Formula  Symmetry  Case  Theory  Remark  Volume [Å³ per atom]  observed
Ga4AlSb2As3  R3m  -  PET-OMat-S (machine-learned potential)  -  26.4  -
GeSe2  I-42d  -1.5% biaxial strain in the (110) plane  rVV10  doubtful: it relaxed to a cell whose proportions differ from the given one's by over 8%  27.5  -
La5Ag intermetallic  P4/mmm  -  HSE06  -  35.1  -
RhIn intermetallic  P213  -  PET-OMat-S (machine-learned potential)  -  17.5  RhIn (Pm-3m): volume 16.32 Å³/atom (diffraction)
InGeTe2  R-3m  +0.5% uniaxial strain along [1-100]  PET-OMat-S (machine-learned potential)  -  28.9  -
ZrTiSi2O8  C222  -  rigid-ion Morse (force field)  -  10.9  -
Li2GeN2  I4/mmm  -  LDA  -  13.6  -
Y4S3O4  Amm2  -  PBEsol  -  16.4  -